Calculated properties

Crystal	Symmetry	Case	Method	Remark	Result	experiment
ordered Pb2Cu2Te0.5S0.5Se2	P-1	(100) biaxial strain, ε = +1.2%	DFT (PBEsol)	-	calculated bandgap energy 0.00 eV	-
C15 LaNi2	Fd-3m	-	MACE-MPA-0 (machine-learned potential)	-	longitudinal sound velocity v$_l$ (polycrystalline) 4.031 km s⁻¹; transverse acoustic velocity v$_T$ in polycrystalline form 1.828 km s⁻¹; Θ$_D$ (elastic) 240.8 K	-
Hf3Sn2Se7Te3	P3m1	-	vdW-DF-C09	-	density of states within about 0.4 eV of the Fermi energy 0.195 states/eV per atom	-
CoIr$_2$MgC	P4/mmm, #123	-	SevenNet-l3i5 (machine-learned potential)	without LO-TO splitting	highest Γ-point phonon frequency 440 1/cm	-
SnHgCuAuTe4	I-4	-	DFT (r2SCAN)	-	theoretical density 7.138 g/cc; average nearest-neighbor distance ⟨d$_{NN}$⟩ 2.657 angstrom; length of lattice vector a 6.367 angstrom; unit-cell edge length c 12.51 angstrom; average Au-site bond length (4 nearest neighbors) 2.734 angstrom	-
Al$_4$Rh$_4$Ir$_4$In$_3$Cd	P$\bar{4}$3m, #215	-	SevenNet-0 (machine-learned potential)	-	softest optical mode frequency at q = 0 (negative if unstable) 67.34 1/cm	-
CoPt2Cu2	P-3m1	-2.4% uniaxial strain along [0001]	DFT (PBEsol)	-	density of states within about 0.2 eV of the Fermi energy 0.803 states/eV per atom; spin polarization near the Fermi level -52.82 %; highest spin moment of any atom 1.817 Bohr magnetons; orbital magnetic moment of the most magnetic element 0.104 Bohr magnetons; elastic strain energy 6.991 meV atom⁻¹; σ$_{uniaxial}$ (tensile > 0) -7.244 GPa	-
YMgNaI$_6$	P312, #149	-	AM05	-	electron effective mass 0.78 m_0	-
ordered HgSe$_{0.75}$S$_{0.25}$	Cc, #9	-	r2SCAN+D3(BJ)	-	formation energy -0.21 eV/atom	-
C$_{16}$H$_4$F$_{10}$N$_4$	P$\bar{1}$, #2	at 2 GPa	r2SCAN+D3(BJ)	-	calculated bandgap energy 2.16 eV	-
PbTi$_5$Si$_2$	I4/mcm, #140	-	DFT (PBEsol)	-	atomic volume 16.5 Å3/atom	-
Al$_4$SrBaS$_8$	C222, #21	-2% biaxial strain in the (100) plane	hybrid DFT (HSE06)	-	calculated direct band gap 4.851 eV; elastic strain energy 4.719 meV atom⁻¹; average in-plane stress (tensile positive) -1.534 GPa	-
AlB2-type CrB$_2$	-	-	SevenNet-0 (machine-learned potential)	-	VRH shear modulus G 41.83 GPa; modulus of elasticity (Hill average) 119.8 GPa; C$_{11}$ 431.4 GPa; C$_{12}$ 338.9 GPa; C$_{13}$ 206.1 GPa; C$_{33}$ 349.1 GPa	shear modulus = 175 GPa (single crystal, 300 K, rectangular parallelepiped resonance), Young's modulus = 540 GPa, C11 = 583.7 GPa (single crystal, 300 K, rectangular parallelepiped resonance), C12 = 117.3 GPa (single crystal, 300 K, rectangular parallelepiped resonance), C13 = 119.7 GPa (single crystal, 300 K, rectangular parallelepiped resonance), C33 = 343.3 GPa (single crystal, 300 K, rectangular parallelepiped resonance)
B2NAs	P3m1	on the lattice of B2NP	rev-vdW-DF2	-	density of states within about 0.4 eV of the Fermi energy 0.249 states/eV per atom	-
Pt$_2$FeMn$_3$	P4/mmm, #123	-	DFT (PBEsol)	-	atomic volume 13.0 Å3/atom	-
wurtzite MgTe	-	-	WC	-	VRH shear modulus G 10.93 GPa; modulus of elasticity (Hill average) 29.82 GPa; C$_{11}$ 52.13 GPa; C$_{12}$ 30.91 GPa; C$_{13}$ 26.61 GPa	-
Y4Au3Zn	P4/mmm	-	DFT (PBEsol)	-	K$_0$ 87 GPa	-
Al$_3$BNP$_3$	Cm, #8	+2% biaxial strain in the (010) plane, other dimensions held	DFT (r2SCAN)	-	median energy of optical excitations 5.244 eV; elastic strain energy 10.71 meV atom⁻¹; average in-plane stress (tensile positive) 5.345 GPa	-
AgScSrTe$_3$	P2$_1$/m, #11	-	hybrid DFT (HSE06)	doubtful: it includes the strain energy of another functional's geometry	formation energy -1.31 eV/atom	-
Pd$_2$CrO$_6$	C2/m, #12	spins alternating (001) planes	r2SCAN+rVV10	-	highest spin moment of any atom 2.213 Bohr magnetons; energy referenced to the state obtained from a ferromagnetic (FM) initial guess -7.11 meV per Cr atom	-
NbBiCa$_2$O$_6$	C2/m, #12	-2% uniaxial strain along [010]	hybrid DFT (HSE06)	-	length of lattice vector a 9.895 angstrom; b 5.733 angstrom; unit-cell edge length c 5.794 angstrom; theoretical density 5.780 g/cc; average nearest-neighbor distance ⟨d$_{NN}$⟩ 2.086 angstrom; minimum first-shell coordination distance d$_{min}$ of Ca 2.346 angstrom	-
NbSe$_2$Cl$_2$	-	two-dimensional crystal, -1% uniaxial strain in its plane, at right angles to a shortest lattice vector	hybrid DFT (HSE06)	-	ionisation energy 5.93 eV	-
Mn$_6$ZrGe$_6$	P6/mmm, #191	spins parallel	DFT (r2SCAN)	-	atomic volume 14.1 Å3/atom	Mn6ZrGe6 (P6/mmm): volume = 14.27 Å³/atom (diffraction)
HfHg$_3$Se$_2$Br$_6$	P2$_1$/c, #14	-	DFT (r2SCAN)	-	orientationally averaged effective hole mass (harmonic average) 1.674 m_0	-
TiV2NiSi2	R-3m	-4.5% biaxial strain in the (0001) plane	vdW-DF-cx	doubtful: the average over energy may be far from the value at the Fermi level itself, and can even change the other way	density of states within about 0.2 eV of the Fermi energy 0.989 states/eV per atom	-
CaTiF6	R-3m	-	M06-SX	-	calculated bandgap energy 7.33 eV	-
Al$_2$Te$_3$	C2/c, #15	-	DFT (r2SCAN)	-	density of states within about 0.2 eV of the Fermi energy 0.224 states/eV per atom	-
perovskite CrYO$_3$	-	+1.6% uniaxial strain along [100]	DFT (r2SCAN)	not the ground state	first-shell Y bond distance (max.) 2.639 angstrom; ⟨ε$_⊥$⟩ -0.530 %	-
Cr5Ga2C3	R-3m	-	DFT (PBEsol)	-	atomic volume 10.3 Å3/atom	-
CuSr$_5$	P4/mmm, #123	-	DFT (PBEsol)	-	density of states within about 0.2 eV of the Fermi energy 0.967 states/eV per atom; VRH shear modulus G 9.03 GPa; modulus of elasticity (Hill average) 22.87 GPa; C$_{11}$ 39.83 GPa; C$_{12}$ -0.70 GPa; C$_{13}$ 10.51 GPa	-
Zn2SSe	R3m	at 4.5 GPa	DFT (r2SCAN)	-	orientationally averaged effective hole mass (harmonic average) 0.337 m_0	-
Mn$_3$Ge	P6$_3$/mmc, #194	at 16 GPa	DFT (PBEsol)	-	length of lattice vector a 4.973 angstrom; unit-cell edge length c 4.022 angstrom; theoretical density 9.152 g/cc; average nearest-neighbor distance ⟨d$_{NN}$⟩ 2.433 angstrom; minimum first-shell coordination distance d$_{min}$ of Ge 2.487 angstrom; first-shell Ge bond distance (max.) 2.495 angstrom	Mn3Ge (hexagonal DO19, P63/mmc) at ambient pressure: a = 5.36, c = 4.32 Å